First-principles data

Calculations on the (100) surface of Pb2SeTe [Pmn21] (11.4 Å film) with HISS yield a calculated E_gap of 1.1 eV. When bulk PbSe0.5Te0.5 (alloy, Fm-3m) is measured, the band gap is 0.3 eV (300 K, optical gap). With HSE12s+SOC, we obtain for GaBNP (11-20) [P3m1] (6.4 Å slab) a calculated E_gap of 2.5 eV. Calculations on an atomically thin sheet of Ac2SiBr2 [P-3m1] (layer number N = 1) with N12 yield a calculated E_gap of 0.5 eV. With r2SCAN, we obtain for Sr2CuGa (11-20) [R3m] (4.3 Å slab) a calculated E_gap of 0.0 eV. With r2SCAN, we obtain for FrPbCO3F (11-20) [P-6m2] (8.1 Å slab) (remark: doubtful: the cells may differ in a second way, such as a distortion that only some of them made, so their differences needn't come from the stated change) a calculated E_gap of 3.9 eV. Calculations on Tl4InBr5 (100) [I4/m] (10.3 Å slab) with LDA yield a calculated E_gap of 2.3 eV. Calculations on ordered Pb2CdO2Br0.5Cl1.5 [P1] with LDA yield a calculated E_gap of 2.1 eV. Calculations on PdPtSi2 [Pmn2_1] with HISS yield a calculated E_gap of 0.0 eV. With HISS, we obtain for Ca4FeO5 (001) [I4/m] (9.4 Å slab) a calculated E_gap of 3.3 eV. Calculations on a (001) surface slab of Co2Ni (approximately 10 Å thick, {100} in cubic notation, with iron replacing the outermost cobalt) with HSEsol yield a calculated E_gap of 0.0 eV. With HSE06, we obtain for a (10-10) film of Co3AuSn2 (about 11 Å thick (on the ordered crystal's own axes), with Si for the outermost Sn) a calculated E_gap of 0.0 eV. With rev-vdW-DF2, we obtain for zirconium diselenide [Pca2_1] a calculated E_gap of 0.6 eV. In the lab, ZrSe2 (P-3m1) shows a band gap of 1.12 eV (single crystal, optical absorption).